{"compound": "Ga5Al3Se8", "space_group": "P3m1", "system": "-1% biaxial strain in the (0001) plane", "method": "PBEsol+D3(BJ)", "computed band gap [eV]": 1.07}
{"compound": "ordered Sn0.1Si0.4Ge0.5", "space_group": "#119", "method": "PET-OMAD-S (machine-learned potential)", "lowest optical phonon at the zone centre (negative if imaginary) [cm⁻¹]": 46.22}
{"compound": "MgBi2SnO6", "space_group": "Cm", "system": "at 2.5 GPa", "method": "PBE", "computed smallest direct gap [eV]": 3.080}
{"compound": "Pb8S3Se5", "space_group": "Pm", "system": "+0.8% biaxial strain in the (001) plane", "method": "rev-vdW-DF2", "volume [Å³/atom]": 28.7}
{"compound": "4H-germanium", "space_group": "#194", "method": "TPSS", "volume [Å³/atom]": 23.8, "measured": "Ge (Fd-3m): volume = 22.63 Å³/atom (diffraction)"}
{"compound": "ordered Ta0.2Nb0.8N", "space_group": "#38", "system": "ε_biax = +0.8% in the (001) plane", "method": "r2SCAN", "volume [Å³/atom]": 11.0}
{"compound": "LiFeS2", "space_group": "#164", "method": "PBE", "magnetic moment [μB/atom]": 0.25}
{"compound": "Cs4F2ICl", "space_group": "P4/m", "method": "PBEsol", "volume [Å³/atom]": 35.1}
{"compound": "ordered In0.5Ga0.5S", "space_group": "#160", "system": "lattice parameters set to InGaSe2 values", "method": "PBE+D3(BJ)", "remark": "without LO-TO splitting", "highest zone-center phonon [cm-1]": 289}
{"compound": "LiSi2N3", "space_group": "#36", "system": "+2.25% [100]/[001] shear strain", "method": "PBE+D3(BJ)", "computed smallest direct gap [eV]": 5.614}
{"compound": "ordered Hg0.8Mg0.2Se0.2Te0.8", "space_group": "#82", "system": "uniaxial [110] strain of -0.75%", "method": "LDA", "volume [Å³/atom]": 32.5}
{"compound": "ordered GeS0.25Se1.75", "space_group": "#5", "system": "ε_biax = +0.5% in the (010) plane", "method": "r2SCAN", "lattice constant a [Å]": 11.16, "lattice constant b [Å]": 5.940, "lattice constant c [Å]": 11.26, "density [g/cm³]": 4.337, "mean distance to the nearest neighbour [Å]": 2.339, "shortest distance from S to its first shell of neighbours [Å]": 2.246}